Simulation summary

Task: estimate the DFT-PBEsol result for YSc2InN4 (Pmmm).
Answer: electron effective mass 0.27 electron masses

Task: estimate the DFT-PBEsol result for RuCo2NiSi8 (Cm) (+2% [001] uniaxial strain).
Answer: lattice constant a 12.68 Å, lattice constant b 3.751 Å, lattice constant c 6.794 Å, density 5.224 g/cm³, mean distance to the nearest neighbour 2.318 Å and shortest distance from Ru to its first shell of neighbours 2.406 Å

Task: estimate the DFT-PBEsol result for KSrCl3 (P4/mbm).
Answer: calculated band gap 4.6 eV

Q: What does WC give for GaAlO3 (R3m)?
A: The hole mass (harmonic mean over directions) is 0.771 m_e.

Q: What does PET-OMat-S (machine-learned potential) give for YAlO3 (Pnma) (+2% uniaxial strain along [001])?
A: The energy relative to the unstrained cell is 3.705 meV/atom and the uniaxial stress, positive in tension is 5.713 GPa.

Task: estimate the CHGNet 0.3.0 (machine-learned potential) result for wurtzite AlP.
Answer: volume 21 Å³ per atom

Q: What does DFT-PBEsol give for a sheet of WMoSe4 (+0.8% uniaxial strain along a shortest lattice vector)?
A: The energy relative to the unstrained cell is 0.660 meV/atom and the uniaxial stress, positive in tension is 0.920 N/m.

Q: What does DFT-PBEsol give for Pb2RuSnO6 (P4/mmm)?
A: The spin polarisation near the Fermi level is 10.79 %.

Task: estimate the DFT-PBE result for GeMo3C3Sn (P3m1) (at 20 GPa).
Answer: lattice constant a 3.379 Å, lattice constant c 11.30 Å, density 7.653 g/cm³, mean distance to the nearest neighbour 2.043 Å, shortest distance from C to its first shell of neighbours 1.936 Å and longest distance from C to its first shell of neighbours 2.198 Å

Q: What does DFT-PBE give for Ba2ZrPbO6 (P4/mmm) (remark: doubtful: the gap is so narrow that the bands may be inverted)?
A: The electron effective mass is 0.18 electron masses.

Task: estimate the DFT-r2SCAN result for Hf2ZrTiSi4 (Pm) (under biaxial strain of +1.6% in the (010) plane).
Answer: volume 17 Å³ per atom

Task: estimate the Stillinger-Weber (force field) result for HgZnSeTe (R3m).
Answer: elastic constant C44 20.05 GPa, Poisson's ratio (Hill average) 0.345, longitudinal speed of sound in a polycrystal 3.381 km/s, transverse speed of sound in a polycrystal 1.643 km/s and elastic Debye temperature 181.7 K

Task: estimate the DFT-PBEsol result for Zn2SSe (P-4m2).
Answer: density 4.829 g/cm³, mean distance to the nearest neighbour 2.361 Å, lattice constant a 3.889 Å, lattice constant c 5.498 Å and mean distance from the Zn site to its 4 nearest neighbours 2.382 Å

Task: estimate the DFT-PBEsol result for RbAgI2 (P-3m1) (at 4 GPa).
Answer: lowest optical phonon at the zone centre (negative if imaginary) 68.13 cm⁻¹

Task: estimate the DFT-r2SCAN result for beta-W.
Answer: calculated band gap 0.0 eV
Experimentally, W (Pm-3n) has a band gap of 0 eV (β, a metal, no gap).

Task: estimate the DFT-PBEsol result for ScLuAl2O6 (P-3m1).
Answer: calculated band gap 3.7 eV

Q: What does DFT-PBEsol give for CaNi2P2 (I4/mmm) (+3.6% [001] uniaxial strain, lateral dimensions fixed)?
A: The density of states within about 0.2 eV of the Fermi level is 0.472 states/eV per atom, the energy relative to the unstrained cell is 11.90 meV/atom and the uniaxial stress, positive in tension is 7.326 GPa.

Task: estimate the DFT-PBEsol result for rhombohedral V2O3 (+1.2% [0001] uniaxial strain).
Answer: volume 9 Å³ per atom
Experiment gives unstrained V2O3 (R-3c) a volume of 9.88 Å³/atom (diffraction).

Q: What does PBE+D3(BJ) give for WMoC2O2 (Cm) (-1% [010] uniaxial strain)?
A: The longest distance from W to its first shell of neighbours is 2.125 Å and the mean transverse strain is 0.112 %.

Q: What does PET-OMat-S (machine-learned potential) give for Ga5SbP6 (P3m1)?
A: The elastic constant C11 is 89.62 GPa, the elastic constant C12 is 69.81 GPa, the elastic constant C13 is 31.54 GPa, the elastic constant C33 is 120.6 GPa and the elastic constant C44 is -193.8 GPa.

Q: What does DFT-r2SCAN give for pyroxene NaVGe2O6?
A: The magnetic moment is 0.2 μB per atom.

Q: What does DFT-PBEsol give for YNbO4 (P-4m2) (at 12 GPa)?
A: The lattice constant a is 3.503 Å, the lattice constant c is 5.201 Å, the density is 6.398 g/cm³, the mean distance to the nearest neighbour is 2.081 Å, the shortest distance from O to its first shell of neighbours is 2.012 Å and the longest distance from O to its first shell of neighbours is 2.503 Å.
Measurements on YNbO4 (C2/c) at ambient pressure find a density of 5.52 g/cm³.

Task: estimate the PET-OMAD-S (machine-learned potential) result for AgInCuSn (Pm) (-2% [001] uniaxial strain).
Answer: volume 19 Å³ per atom

Q: What does DFT-PBE give for Si6C5Ge (Cm) (+1.6% [001] uniaxial strain)?
A: The calculated band gap is 0.0 eV.

Q: What does GFN1-xTB (tight binding) give for Ge9Si (I-4m2) (+1.5% shear strain between [100] and [001])?
A: The calculated band gap is 0.0 eV.

Task: estimate the r2SCAN+D3(BJ) result for MoReS2Te2 (Pmn21).
Answer: formation energy -0.4 eV per atom

Q: What does DFT-PBEsol give for NiAu (C2/m) (under biaxial strain of -1% in the (100) plane)?
A: The volume is 14 Å³ per atom.

Task: estimate the DFT-r2SCAN result for Co6ZnGeC2 (P4/mmm) (under biaxial strain of +1.6% in the (001) plane).
Answer: energy relative to the unstrained cell 7.325 meV/atom and mean in-plane stress, positive in tension 7.169 GPa

Task: estimate the GW (G₀W₀@PBE) result for SrS (Fm-3m) (on the lattice of SrSe).
Answer: calculated band gap 4.2 eV
In the lab, unstrained SrS (Fm-3m) shows a band gap of 4.1 eV (298 K).

Q: What does DFT-r2SCAN give for Co4B3 (C2/c) (+1% [001] uniaxial strain)?
A: The density of states within about 0.4 eV of the Fermi level is 0.758 states/eV per atom, the spin polarisation near the Fermi level is -53.98 % and the largest spin moment on one atom is 1.138 μB.

Q: What does HSE06@PBE give for Mo4SSeTe6 (Pm) (-0.5% [010] uniaxial strain)?
A: The calculated band gap is 0.9 eV.

Q: What does SevenNet-0+D3(BJ) (machine-learned potential) give for LaAgSTe (P21/c)?
A: The formation energy is -1.4 eV per atom.